## KCo4Sb12 (space group Im-3), (310) surface, no spin
GGA-PBEsol results
surface energy σ: 0.9 J m⁻²

## cubic yttrium oxide
r2SCANh, of the electrons alone, at long wavelengths results
refractive index anisotropy (Δn): 0.000
refractive index n: 1.895
measured: refractive index 1.92 (average index)

## L12 scandium trialuminide (space group Pm-3m)
r²SCAN results
enthalpy of formation: -0.5 eV per atom
measured: formation enthalpy -174 kJ/mol (L12 ordered cubic, 300 K)

## Al3Bi2Te (space group I4/mmm)
r2SCAN+rVV10 results
calculated density: 6.84 g/cc
energy above the lowest-energy combination of other phases: 199 meV/atom
cohesive energy E_c: 3.08 eV per atom
electronic density of states at the Fermi level N(E_F): 0.36 per eV per atom

## Cs3KHg2F9 (space group P-3m1)
r2SCAN+rVV10 results
remark: the magnetic order is undecided
maximum local magnetic moment: 0.17 Bohr magnetons
volume magnetization μ_0M: 0.04 T
magnitude of the spin polarization at the Fermi level: 100 %
magnetic energy difference ΔE = E_other − E_FM (lowest-energy other order): 1 meV per magnetic atom

## GeTe2 (space group I-42d)
r²SCAN results
shear modulus μ: 9 GPa
Young's modulus: 22 GPa

## jimboite (manganese orthoborate)
HSE06, on the structure from r2SCAN+U, of the electrons alone, at long wavelengths results
refractive index from the HSE06 hybrid functional: 1.816
birefringence Δn calculated with HSE06: 0.031
measured: refractive index 1.794 (at 589 nm, middle principal value)

## zirconium disulfide (space group P-3m1), temperature: 300
Boltzmann equation in PET-MAD, on a structure that the potential relaxed and DFT didn't results
mean phonon thermal conductivity κ_ph at 300 K from the Peierls-Boltzmann equation with a learned interatomic potential: 10.55 W/m·K
κ_L along the highest-κ_L direction (BTE, MLIP, 300 K): 15.29 W/m·K
lowest principal lattice thermal conductivity (LTC) at 300 K from a phonon BTE calculation with a machine learning potential (MLP): 1.07 W/m·K
lattice thermal conductivity anisotropy ratio κ_max/κ_min at 300 K (BTE, machine-learned potential): 14.31
orientation-averaged phonon thermal conductivity at 300 K excluding phonon-isotope scattering (BTE with MLIP force constants): 10.73 W/m·K
mean relative phonon linewidth at 300 K (BTE, machine-learning potential): 3.31 %
measured: thermal conductivity 2.22 W/(m K)

## In2Rb3Sb2 (space group Immm)
r2SCAN+rVV10, from the optical spectrum results
Drude plasma frequency: 1.43 eV

## Nb3Zr (space group Immm)
r²SCAN results
enthalpy of formation: 0.1 eV per atom

## Ti2TaSi2 (space group P4/mbm)
r²SCAN results
total magnetic moment per atom: 0.0 μB/atom

## spinel CoNi2S4
r²SCAN results
shear modulus μ: 45 GPa
Young's modulus: 115 GPa

## B2Fe5 (space group C2/c), gap: HSE06, wavelength: 365, period: 100, width: 30, height: 150
Meep, on r2SCAN results
wire-grid extinction ratio (ER) at λ = 365 nm: 28.2 dB
wire grid polarizer transmission (365 nm): 66 %

## Zr3TaC2N2 (space group R-3m)
anisotropic Eliashberg theory in r2SCAN results
T_c (anisotropic Eliashberg, r2SCAN): 8.8 K

## ordered Mg0.5Cd0.5Te (space group P-4m2)
r2SCAN+rVV10 results
minimum optical phonon frequency at q = 0: 43 cm⁻¹
highest phonon frequency at Γ with the non-analytical term correction: 284 cm⁻¹
average frequency of the IR-active modes: 121 cm⁻¹

## GaSc2Te (space group Cmcm)
r²SCAN results
phonon mean free path at 50% cumulative lattice thermal conductivity at 300 K (BTE, r2SCAN): 28.5 nm
four-phonon scattering fraction for heat-carrying modes at 300 K from the Boltzmann transport equation with r2SCAN: 10.4 %

## Ga4Sb2SeSn (space group I-42m)
G0W0 with spin-orbit coupling results
theoretical band-gap energy: 0.4 eV

## 14H-silicon carbide(11-20)
r²SCAN results
ionization energy: 5.6 eV
measured: SiC (phase not stated): ionisation energy 6.46 eV (p-type; sum of electron affinity and band gap)

## Ca3AlGe3 (space group Imm2)
r²SCAN results
shear modulus μ: 36 GPa
Young's modulus: 89 GPa

## CaLiN (space group Pnma)
Boltzmann equation in r2SCAN results
off-diagonal fraction κ_OD/κ_L at 300 K (BTE, r2SCAN): 5.00 %
κ_L,max/κ_L,min at 300 K (r2SCAN, BTE): 1.72
r2SCAN BTE phonon thermal conductivity κ_ph in the direction of poorest heat conduction at 300 K: 6.91 W/m·K
mean relative phonon linewidth at 300 K (BTE, r2SCAN): 2.00 %
average lattice thermal conductivity at 300 K from the Boltzmann transport equation with r2SCAN: 9.00 W/m·K

## HoIrSi2 (space group Cmcm)
r²SCAN results
remark: 4f moments left out
total magnetic moment per atom: 0.0 μB/atom

## rutile (titanium dioxide), gap: own, wavelength: 633, pitch: 285, height: 316
r2SCAN, with independent particles results
thin-film refractive index (n) at λ = 633 nm: 2.87
k (film, λ = 633 nm): 0.00

## strontium gallate (space group P63), temperature: 300, mass of: Ga, mass: 27.0
Boltzmann equation in r2SCAN, with Ga's mass set to 27 results
wave-like tunneling fraction of the lattice thermal conductivity at 300 K from the Boltzmann transport equation in r2SCAN with the mass of one element altered: 57.76 %
four-phonon contribution to the total scattering rate of heat-carrying phonons at 300 K with one element's mass modified (BTE, r2SCAN): 20.0 %
κ-weighted median phonon MFP at 300 K with mass substitution on one element (Boltzmann transport, r2SCAN meta-GGA): 2.0 nm
a-axis lattice thermal conductivity κ_lat at 300 K with mass substitution on one element (r2SCAN, phonon BTE): 1.06 W/m·K
phonon thermal conductivity along the b axis at T = 300 K from r²SCAN Boltzmann transport calculations with the mass of one atomic species modified: 1.06 W/m·K
c-axis lattice thermal conductivity at 300 K from the Boltzmann transport equation in r2SCAN with the atomic mass of one element altered: 1.33 W/m·K

## Ti4SnO10 (space group P-1)
r²SCAN results
calculated density: 4.83 g/cc
energy above the lowest-energy combination of other phases: 30 meV/atom
cohesive energy E_c: 6.36 eV per atom